Calculated properties

When unstrained Ba2YNbO6 (Fm-3m) is measured, the highest zone-centre phonon is 806 cm⁻¹ (powder, Raman). We ran PBEsol on Ba2YNbO6 in Fm-3m (+2.4% biaxial strain in the (001) plane) (remark: without LO-TO splitting) and found that its highest phonon wavenumber at q = 0 (without LO–TO splitting) is 779 cm⁻¹.
When Na2PbZn2S4 in C2/m, monoclinic is calculated with SevenNet-l3i5 (machine-learned potential) (remark: without LO-TO splitting), the highest phonon wavenumber at q = 0 (without LO–TO splitting) is 308 cm⁻¹.
We ran GFN1-xTB (tight binding) on PbGeSi4N8 in I-4 (remark: without LO-TO splitting) and found that its highest phonon wavenumber at q = 0 (without LO–TO splitting) is 870 cm⁻¹.
We ran rVV10 on C22H12Te4 in P-1, triclinic (remark: without LO-TO splitting) and found that its highest phonon wavenumber at q = 0 (without LO–TO splitting) is 3111 cm⁻¹.
When UIr3B2 in P6/mmm, hexagonal is calculated with r²SCAN (remark: doubtful; without LO-TO splitting), the highest phonon wavenumber at q = 0 (without LO–TO splitting) is 624 cm⁻¹.
We ran LDA on KSrBi in P4/nmm (remark: without LO-TO splitting) and found that its highest phonon wavenumber at q = 0 (without LO–TO splitting) is 137 cm⁻¹.
We ran MACE-MPA-0 (machine-learned potential) on BaLaAgS3 in Cmcm, orthorhombic (remark: without LO-TO splitting) and found that its highest phonon wavenumber at q = 0 (without LO–TO splitting) is 253 cm⁻¹.
When CoAg2Cu3 in P3m1, trigonal is calculated with MACE-MPA-0 (machine-learned potential) (remark: without LO-TO splitting), the highest phonon wavenumber at q = 0 (without LO–TO splitting) is 210 cm⁻¹.
Experimentally, unstrained SiSe2 (bulk chain structure of edge-sharing tetrahedra, Ibam) has a highest zone-centre phonon of 515 cm⁻¹ (Raman). When orthorhombic silicon diselenide ((001) in-plane biaxial strain of -1.5%) is calculated with r2SCAN+D3(BJ) (remark: without LO-TO splitting), the highest phonon wavenumber at q = 0 (without LO–TO splitting) is 507 cm⁻¹.
When Ca4Cu8PbGeAs6 in I-42m, tetragonal is calculated with PET-OMAD-S (machine-learned potential) (remark: without LO-TO splitting), the highest phonon wavenumber at q = 0 (without LO–TO splitting) is 254 cm⁻¹.
When CrGeF4 in C2/c is calculated with PET-OMat-S (machine-learned potential) (remark: not the ground state; without LO-TO splitting), the highest phonon wavenumber at q = 0 (without LO–TO splitting) is 442 cm⁻¹.
We ran PET-MAD-S 1.6 (machine-learned potential) on HfIrGa5 in P4/mmm (remark: without LO-TO splitting) and found that its highest phonon wavenumber at q = 0 (without LO–TO splitting) is 238 cm⁻¹.
When NaNCO in R3m, rhombohedral (under an applied pressure of 12 GPa) is calculated with PBEsol (remark: without LO-TO splitting), the highest phonon wavenumber at q = 0 (without LO–TO splitting) is 2382 cm⁻¹.
We ran r²SCAN on CmCl3 in P63/m, hexagonal (sheared by +1.2% between the [11-20] and [1-100] axes) (remark: without LO-TO splitting) and found that its highest phonon wavenumber at q = 0 (without LO–TO splitting) is 263 cm⁻¹.
We ran PET-OMat-S (machine-learned potential) on La3Fe2Ge2 in Immm, orthorhombic (remark: without LO-TO splitting) and found that its highest phonon wavenumber at q = 0 (without LO–TO splitting) is 279 cm⁻¹.
We ran MACE-MPA-0 (machine-learned potential) on CsNaCd2P2 in P4mm (remark: without LO-TO splitting) and found that its highest phonon wavenumber at q = 0 (without LO–TO splitting) is 230 cm⁻¹.
We ran SevenNet-0 (machine-learned potential) on BaTi2SnO6 in P4/mmm, tetragonal (remark: without LO-TO splitting) and found that its highest phonon wavenumber at q = 0 (without LO–TO splitting) is 641 cm⁻¹.
We ran PET-OMAD-S (machine-learned potential) on Hf3AlN2 in Immm, orthorhombic (remark: without LO-TO splitting) and found that its highest phonon wavenumber at q = 0 (without LO–TO splitting) is 518 cm⁻¹.
We ran r²SCAN on LiAgAl2Se4 in I-42m, tetragonal (remark: without LO-TO splitting) and found that its highest phonon wavenumber at q = 0 (without LO–TO splitting) is 411 cm⁻¹.
When CaAsO3 in R-3, rhombohedral is calculated with SevenNet-l3i5+D3(BJ) (machine-learned potential) (remark: without LO-TO splitting), the highest phonon wavenumber at q = 0 (without LO–TO splitting) is 689 cm⁻¹.
When Ir5Ni in Amm2, orthorhombic is calculated with MACE-MPA-0 (machine-learned potential) (remark: without LO-TO splitting), the highest phonon wavenumber at q = 0 (without LO–TO splitting) is 192 cm⁻¹.
We ran SevenNet-l3i5 (machine-learned potential) on RuGaF6 in R-3 (remark: without LO-TO splitting) and found that its highest phonon wavenumber at q = 0 (without LO–TO splitting) is 542 cm⁻¹.
We ran HSE06+D3(BJ) on AgSbS16F6 in C2/c, monoclinic (remark: without LO-TO splitting) and found that its highest phonon wavenumber at q = 0 (without LO–TO splitting) is 658 cm⁻¹.
We ran LDA on TiAu in Pm-3m, cubic (at the lattice parameters of WAu) (remark: doubtful; without LO-TO splitting) and found that its highest phonon wavenumber at q = 0 (without LO–TO splitting) is 154 cm⁻¹.
We ran PET-OMAD-S+D3(BJ) (machine-learned potential) on coronene (C24H12) (under an applied pressure of 3 GPa) (remark: without LO-TO splitting) and found that its highest phonon wavenumber at q = 0 (without LO–TO splitting) is 3152 cm⁻¹.
We ran PBEsol on Mn3NP in Cmcm, orthorhombic (remark: without LO-TO splitting) and found that its highest phonon wavenumber at q = 0 (without LO–TO splitting) is 713 cm⁻¹.
We ran PBEsol on HgPb2ZnSeTe3 in Pmm2, orthorhombic (remark: without LO-TO splitting) and found that its highest phonon wavenumber at q = 0 (without LO–TO splitting) is 163 cm⁻¹.
When YPt2Ge2 in P4/nmm, tetragonal (under an applied pressure of 12 GPa) is calculated with CHGNet 0.3.0 (machine-learned potential) (remark: without LO-TO splitting), the highest phonon wavenumber at q = 0 (without LO–TO splitting) is 245 cm⁻¹.
When Ca4SnTe5 in I4/mmm, tetragonal is calculated with PET-MAD-S 1.6 (machine-learned potential) (remark: without LO-TO splitting), the highest phonon wavenumber at q = 0 (without LO–TO splitting) is 189 cm⁻¹.
We ran r²SCAN on Pd2Ni3In2 in C2/m, monoclinic (remark: without LO-TO splitting) and found that its highest phonon wavenumber at q = 0 (without LO–TO splitting) is 213 cm⁻¹.
When HgZn4SSe4 in I-4m2, tetragonal is calculated with PET-OMat-S (machine-learned potential) (remark: without LO-TO splitting), the highest phonon wavenumber at q = 0 (without LO–TO splitting) is 279 cm⁻¹.
When MgIrRuMnC in Pmmm is calculated with PBEsol (remark: not the ground state; without LO-TO splitting), the highest phonon wavenumber at q = 0 (without LO–TO splitting) is 599 cm⁻¹.